scheelite-type PWO (space group I4$_{1}$/a) / revTPSS / lattice constant a: 5.491 Å / lattice constant c: 12.013 Å [observed: a = 5.463, c = 12.055 Å (stolzite)]
B11 TiAg / r2SCAN+D4 / lattice constant a: 2.888 Å / lattice constant c: 8.138 Å [observed: a = 2.903 Å]
alpha-tungsten / PBE0 / lattice constant a: 3.165 Å [observed: a = 3.165 Å (bcc, 298 K)]
MAX-phase Ti$_{2}$GaN / GGA-PBE / lattice constant a: 3.012 Å / lattice constant c: 13.343 Å [observed: a = 3, c = 13.3 Å]
marcasite-type ruthenium diphosphide / GGA-PBE / lattice constant a: 5.141 Å / lattice constant b: 5.921 Å / lattice constant c: 2.900 Å [observed: a = 5.117, b = 5.891, c = 2.871 Å (diffraction, on the paper's own axes)]
intermetallic Ni$_{2}$NbSn (space group Fm$\bar{3}$m) / revPBE+D3 / lattice constant a: 6.097 Å [observed: a = 6.157 Å (experimental value quoted from Waki et al.)]
Au (space group Fm-3m) / GGA-PBEsol / lattice constant a: 4.082 Å [observed: a = 4.08 Å (fcc)]
spinel cobalt chromite / revPBE / lattice constant a: 8.420 Å [observed: a = 8.332 Å (powder)]